DFT results

Crystal & Space group & System & Theory & Remark & Result & expt. \\
\hline
TiWRuCu & P4mm & - & r2SCAN+SOC & - & electronic DOS in a window of about ±0.2 eV centered on the Fermi energy 0.406 states/eV per atom; Fermi velocity averaged over the Fermi surface 3.867 10⁵ m/s & - \\
GaBP2 & P3m1 & +2% biaxial strain in the (0001) plane & HSE06@PBE & - & calculated electronic band gap 1.22 eV & - \\
zincblende InP & F-43m & +1% biaxial strain in the (110) plane & MACE-MPA-0 (machine-learned potential) & - & energy difference ΔE with respect to the unstrained lattice 2.023 meV per atom; average in-plane stress (tensile positive) 1.205 GPa & - \\
bcc Sr & - & - & GGA-PBEsol & - & volumetric mass density 2.853 g/cm³; mean nearest-neighbor separation 4.047 Å; cell length a 4.673 Å; ⟨d_NN⟩ (Sr site, 8-fold coordination) 4.047 Å & density 2.52 g/cm³ (γ, bcc, high-temperature phase, actual measurement temperature unclear), a = 4.87 Å (β, bcc, above 547 C) \\
delafossite CuGaO2 & - & +2% biaxial strain in the (0001) plane, other dimensions held & GGA-PBEsol & - & mean nearest-neighbor separation 1.896 Å; minimum first-shell distance around O 1.855 Å; d_max from O to its first coordination shell 2.018 Å & - \\
CaSn2Ge2 & P-3m1 & - & MACE-MPA-0 (machine-learned potential) & - & lowest ω_opt(Γ) (< 0 if imaginary) 56.99 cm^-1 & - \\
beta-CoAl & - & -2% uniaxial strain along [001] & GGA-PBEsol & - & electronic DOS in a window of about ±0.2 eV centered on the Fermi energy 0.416 states/eV per atom; polarization-averaged intraband plasma energy 4.100 eV; ω_p (basal plane) 4.161 eV; c-axis unscreened plasma energy 3.975 eV; product of resistivity and electron mean free path, averaged over directions 16.28 10⁻¹⁶ Ω m²; ρλ figure of merit for basal-plane transport 15.29 10⁻¹⁶ Ω m² & - \\
CaCu5-type LaCu5 & - & - & GGA-PBEsol & - & C33 167.6 GPa; C44 33.80 GPa; isotropic Poisson ratio (VRH) 0.358; polycrystalline longitudinal elastic wave velocity v_l 4.374 km s⁻¹; polycrystalline shear wave velocity 2.055 km s⁻¹; Θ_D (elastic) 278.0 K & Debye temperature 258.9 K (Haucke compound, polycrystal, calorimetric, low-temperature calorimetry) \\
LiZnP & F-43m & -1.5% uniaxial strain along [111] & GW (G0W0 from PBE) & - & calculated smallest valence-to-conduction band gap at the same k-point 2.386 eV & - \\
Ba2NBr & R-3m & - & r²SCAN & - & average volume per atom 29.3 Å³ per atom & - \\
GeSi5 & I-4m2 & - & GGA-PBEsol & - & C33 150.1 GPa; C44 72.57 GPa; isotropic Poisson ratio (VRH) 0.225; Vickers hardness H_V from an empirical formula 9.103 GPa; polycrystalline longitudinal elastic wave velocity v_l 7.678 km s⁻¹; polycrystalline shear wave velocity 4.572 km s⁻¹ & - \\
TiNbCN & P4/mmm & - & GGA-PBEsol & - & E_f -1.18 eV atom⁻¹ & - \\
beta-MgPd3 & - & - & GGA-PBEsol & - & electronic DOS in a window of about ±0.2 eV centered on the Fermi energy 0.958 states/eV per atom; Fermi velocity averaged over the Fermi surface 3.287 10⁵ m/s; polarization-averaged intraband plasma energy 6.004 eV; product of resistivity and electron mean free path, averaged over directions 7.598 10⁻¹⁶ Ω m² & - \\
ZnGeN2 & R-3m & -2.4% biaxial strain in the (0001) plane & PBEsol on HSE06 bands + spin-orbit coupling & - & direction-averaged μ_e at 300 K 255.8 cm²/Vs; mean electron mobility in the plane of strain at 300 K 265.3 cm²/Vs; mobility of electrons along the normal to the strained plane at T = 300 K 236.7 cm²/Vs; orientation-averaged mobility of holes at 300 K 57.85 cm²/Vs; in-plane averaged hole mobility μ_h (strained plane, T = 300 K) 69.09 cm²/Vs; μ_p normal to the strained plane at 300 K 35.38 cm²/Vs & ZnGeN2 (phase not stated): electron mobility 17 cm²/(V s) (298 K, Hall mobility, highest among MOCVD films on sapphire, unintentional n-type 2e18-2e19 cm-3) \\
In3P2Sb & I-4m2 & on the lattice of In3P2As & HSE & - & calculated smallest valence-to-conduction band gap at the same k-point 1.033 eV & - \\
TiB & Pnma & - & GGA-PBE & - & electronic DOS in a window of about ±0.2 eV centered on the Fermi energy 0.496 states/eV per atom & - \\
ordered Cs0.75Rb0.25H & Pm-3m & - & PET-OMAD-S (machine-learned potential) & - & K_0 8 GPa & - \\
NbVN2 & P-6m2 & - & GGA-PBE & - & electronic DOS in a window of about ±0.2 eV centered on the Fermi energy 0.153 states/eV per atom; Fermi velocity averaged over the Fermi surface 2.410 10⁵ m/s & - \\
ZrVB2 & P4/mmm & - & GGA-PBEsol & - & electronic DOS in a window of about ±0.2 eV centered on the Fermi energy 0.380 states/eV per atom; Fermi velocity averaged over the Fermi surface 6.164 10⁵ m/s; G_Hill 113.1 GPa; isotropic Young's modulus in the Voigt–Reuss–Hill (VRH) scheme 283.4 GPa; C11 330.7 GPa; C12 171.4 GPa & - \\
NaMgAs & P4/nmm & +2% biaxial strain in the (001) plane & GGA-PBEsol & - & hole effective mass (harmonic mean over directions) 0.247 m_0; energy difference ΔE with respect to the unstrained lattice 3.444 meV per atom; average in-plane stress (tensile positive) 1.313 GPa & - \\
SrGaSiH & P3m1 & - & GGA-PBEsol & - & C44 44.18 GPa; ω_max(Γ) of the simulation cell 1109 cm^-1; isotropic Poisson ratio (VRH) 0.180; polycrystalline longitudinal elastic wave velocity v_l 5.202 km s⁻¹; polycrystalline shear wave velocity 3.250 km s⁻¹; Θ_D (elastic) 406.1 K & - \\
Nb2B & P-3m1 & on the lattice of Nb2C & r²SCAN & - & K_0 222 GPa & - \\
CsCl-type YRh & - & - & DFT-LDA & - & average volume per atom 18.9 Å³ per atom & volume 19.77 Å³/atom (diffraction) \\
VP & P6_3/mmc & - & GGA-PBEsol & - & electronic DOS in a window of about ±0.2 eV centered on the Fermi energy 0.980 states/eV per atom & - \\
CaAu5 & F-43m & - & PBE+D3(BJ) & - & electronic DOS in a window of about ±0.2 eV centered on the Fermi energy 0.321 states/eV per atom & - \\
AuCu3-type ScGa3 & - & - & GGA-PBEsol & - & volumetric mass density 6.358 g/cm³; mean nearest-neighbor separation 2.863 Å; cell length a 4.049 Å; ⟨d_NN⟩ (Ga site, 12-fold coordination) 2.863 Å & a = 4.095 Å (AuCu3 type) \\
SrGaGeH & P3m1 & - & CHGNet 0.3.0 (machine-learned potential) & - & average volume per atom 20.1 Å³ per atom & - \\
zincblende CdS & - & - & GLLB-SC & - & calculated electronic band gap 2.36 eV & band gap 2.42 eV (sphalerite, 298 K) \\
rocksalt HfC & Fm-3m & - & GGA-PBEsol & - & room-temperature resistivity 13.5 μΩ cm & resistivity 45 μΩ cm (rock salt) \\
CsCl-type LaTl & - & - & vdW-DF & - & average volume per atom 33.7 Å³ per atom & volume 30.49 Å³/atom (diffraction) \\
NbWC & Pmn2_1 & - & r²SCAN & without LO-TO splitting & maximum zone-center phonon frequency (no LO-TO splitting) 687 cm^-1 & - \\
BeAl2Rh3 & P-3m1 & - & DFT-LDA & - & average volume per atom 12.0 Å³ per atom & - \\